{"compound": "Pb5CdSe3Te3", "space_group": "P1", "method": "DFT-r2SCAN", "unit cell dimension a [Å]": 4.430, "unit cell dimension b [Å]": 7.712, "lattice constant c [Å]": 11.74}
{"compound": "M-type YTaO4", "system": "lutetium-on-yttrium substitution (LuY), 1 in 4", "method": "DFT-r2SCAN", "unit cell dimension a [Å]": 6.973, "unit cell dimension b [Å]": 10.93, "lattice constant c [Å]": 5.052, "average distance from the impurity site to the 8 nearest atoms [Å]": 2.333, "per-atom volume change ΔV/V_0 [%]": -0.884}
{"compound": "SrCaAuSi3", "space_group": "Fmmm", "method": "DFT-r2SCAN", "unit cell dimension a [Å]": 8.294, "unit cell dimension b [Å]": 9.061, "lattice constant c [Å]": 14.34}
{"compound": "Heusler MnCo2Sn", "system": "indium-on-manganese substitution (InMn), 1 in 8", "method": "DFT-r2SCAN", "unit cell dimension a [Å]": 5.991, "average distance from the impurity site to the 8 nearest atoms [Å]": 2.627, "per-atom volume change ΔV/V_0 [%]": 2.066}
{"compound": "HfFeGe", "space_group": "P4/nmm", "method": "DFT-r2SCAN", "unit cell dimension a [Å]": 3.907, "lattice constant c [Å]": 6.156, "ρ_calc [g/cm3]": 10.85, "mean NN distance [Å]": 2.501, "minimum interatomic distance [Å]": 2.417}
{"compound": "Ag4HgGe2S7", "space_group": "Cc", "system": "gold-on-silver substitution (AuAg) (site 2 of 4), 1 in 8", "method": "DFT-r2SCAN", "unit cell dimension a [Å]": 17.53, "unit cell dimension b [Å]": 6.851, "lattice constant c [Å]": 10.60, "per-atom volume change ΔV/V_0 [%]": 0.081}
{"compound": "Ni2VS4", "space_group": "Imma", "system": "iron-on-nickel substitution (Fe_Ni) (4-fold site), 1 in 8", "method": "DFT-PBEsol", "unit cell dimension a [Å]": 6.458, "unit cell dimension b [Å]": 6.897, "lattice constant c [Å]": 9.396, "average distance from the impurity site to the 4 nearest atoms [Å]": 2.104, "per-atom volume change ΔV/V_0 [%]": -0.054}
{"compound": "Hf3Ta2NbN6", "space_group": "P3m1", "system": "oxygen-on-nitrogen substitution (ON) (site 4 of 6), 1 in 24", "method": "DFT-r2SCAN", "unit cell dimension a [Å]": 3.034, "lattice constant c [Å]": 16.69, "average distance from the impurity site to the 6 nearest atoms [Å]": 2.283, "per-atom volume change ΔV/V_0 [%]": 0.107}
{"compound": "Pt2CuAl", "space_group": "P4/mmm", "method": "DFT-r2SCAN", "unit cell dimension a [Å]": 3.967, "lattice constant c [Å]": 3.495}
{"compound": "CeNiB4", "space_group": "I4/mmm", "method": "DFT-PBEsol", "unit cell dimension a [Å]": 7.544, "lattice constant c [Å]": 8.530, "lab value": "a = 7.626, c = 8.6 Å (298 K)"}
{"compound": "YScCS", "space_group": "R3m", "method": "DFT-r2SCAN", "unit cell dimension a [Å]": 3.591, "lattice constant c [Å]": 18.40, "ρ_calc [g/cm3]": 4.312, "mean NN distance [Å]": 2.488, "minimum interatomic distance [Å]": 2.406}
{"compound": "PdZn7", "space_group": "Fm-3m", "method": "DFT-r2SCAN", "unit cell dimension a [Å]": 7.637}
{"compound": "YFe6Ga6", "space_group": "Immm", "method": "DFT-PBEsol", "unit cell dimension a [Å]": 4.953, "unit cell dimension b [Å]": 8.358, "lattice constant c [Å]": 8.524}
{"compound": "α-MoB2", "method": "DFT-r2SCAN", "unit cell dimension a [Å]": 3.023, "lattice constant c [Å]": 3.309, "lab value": "a = 3.05, c = 3.113 Å (AlB2 type)"}
{"compound": "UReB4", "space_group": "Cmmm", "system": "hafnium-on-uranium substitution (HfU), 1 in 4", "method": "DFT-r2SCAN", "unit cell dimension a [Å]": 7.273, "unit cell dimension b [Å]": 9.290, "lattice constant c [Å]": 3.563, "average distance from the impurity site to the 18 nearest atoms [Å]": 2.764, "per-atom volume change ΔV/V_0 [%]": -1.420}
{"compound": "TiCr2AlC2", "space_group": "P63/mmc", "method": "DFT-r2SCAN", "unit cell dimension a [Å]": 2.964, "lattice constant c [Å]": 17.79, "lab value": "a = 2.926, c = 17.867 Å (295 K, powder X-ray diffraction)"}
{"compound": "Pt2NiAl3", "space_group": "R3m", "system": "Ga substituting for Al (site 2 of 3), 16.7% Ga", "method": "DFT-r2SCAN", "unit cell dimension a [Å]": 4.038, "lattice constant c [Å]": 20.99, "average distance from the impurity site to the 10 nearest atoms [Å]": 2.764, "per-atom volume change ΔV/V_0 [%]": 0.101}
{"compound": "Ti5Rh3", "space_group": "P63/mcm", "system": "zirconium-on-titanium substitution (ZrTi) (8-fold site), 1 in 20", "method": "DFT-r2SCAN", "unit cell dimension a [Å]": 7.586, "lattice constant c [Å]": 5.091, "average distance from the impurity site to the 8 nearest atoms [Å]": 2.688, "per-atom volume change ΔV/V_0 [%]": 1.286}
{"compound": "PdNi2Ag3In9", "space_group": "P3m1", "method": "DFT-r2SCAN", "unit cell dimension a [Å]": 4.610, "lattice constant c [Å]": 16.58}
{"compound": "open-framework Si (Si24)", "system": "substitutional cobalt atom (CoSi) (site 1 of 3), 1 in 60", "method": "DFT-r2SCAN", "unit cell dimension a [Å]": 3.807, "unit cell dimension b [Å]": 10.72, "lattice constant c [Å]": 12.71, "average distance from the impurity site to the 4 nearest atoms [Å]": 2.278, "per-atom volume change ΔV/V_0 [%]": -0.441}
{"compound": "Hg3Zn5FeSe9", "space_group": "P31m", "system": "middle pair", "method": "DFT-r2SCAN", "unit cell dimension a [Å]": 7.102, "lattice constant c [Å]": 20.53, "minimum Fe–Fe separation [Å]": 6.490}
{"compound": "GaAl3N3P", "space_group": "Pm", "system": "Si substituting for Ga, 1 in 4", "method": "DFT-r2SCAN", "unit cell dimension a [Å]": 5.342, "unit cell dimension b [Å]": 3.312, "lattice constant c [Å]": 5.707, "average distance from the impurity site to the 4 nearest atoms [Å]": 1.884, "per-atom volume change ΔV/V_0 [%]": -0.454}
{"compound": "Sc2Co3Pt", "space_group": "R-3m", "system": "Zn substituting for Co, 8.33% Zn", "method": "DFT-PBEsol", "unit cell dimension a [Å]": 4.826, "lattice constant c [Å]": 12.67, "average distance from the impurity site to the 12 nearest atoms [Å]": 2.719, "per-atom volume change ΔV/V_0 [%]": 0.897}
{"compound": "HfSi", "system": "slab model of the (001) surface, about 8 Å thick", "method": "DFT-PBEsol", "unit cell dimension a [Å]": 3.765, "unit cell dimension b [Å]": 6.841, "mean NN distance [Å]": 2.535, "thickness excluding van der Waals radii [Å]": 6.760}